DFT results

Task: estimate the HSEsol result for Tl2HgSiTe4 (space group I-42m).
Answer: V/N 30.6 Å³ per atom

Q: What does r²SCAN give for BaCo2Ga6Al3 (space group P6/mmm)?
A: The V/N is 17.3 Å³ per atom.

Q: What does r²SCAN give for C15 YCo2?
A: The V/N is 15.4 Å³ per atom.
When it is measured, the volume is 15.65 Å³/atom (diffraction).

Q: What does r²SCAN give for UTc2C2 (space group P-3m1)?
A: The V/N is 12.6 Å³ per atom.

Q: What does r²SCAN give for LuNi2B2 (space group I4/mmm) (no spin)?
A: The V/N is 10.7 Å³ per atom.

Q: What does r²SCAN give for CsFe(CO3)2 (space group P-3)?
A: The V/N is 14.9 Å³ per atom.

Q: What does r²SCAN give for Li2VRhAs2 (space group P-4m2)?
A: The V/N is 16.3 Å³ per atom.

Task: estimate the r²SCAN result for LuMgAu2 (space group Fm-3m).
Answer: V/N 19.6 Å³ per atom

Q: What does r2SCAN+rVV10 give for Cs3ICl2 (space group P4/mmm)?
A: The V/N is 38.1 Å³ per atom.

Task: estimate the r²SCAN result for Ca2In2Te3 (space group R-3m).
Answer: V/N 32.6 Å³ per atom

Q: What does r2SCAN+U+rVV10 give for V4O3F2 (space group P-3m1)?
A: The V/N is 10.7 Å³ per atom.

Q: What does r²SCAN give for V3OsBe3 (space group P6mm)?
A: The V/N is 11.3 Å³ per atom.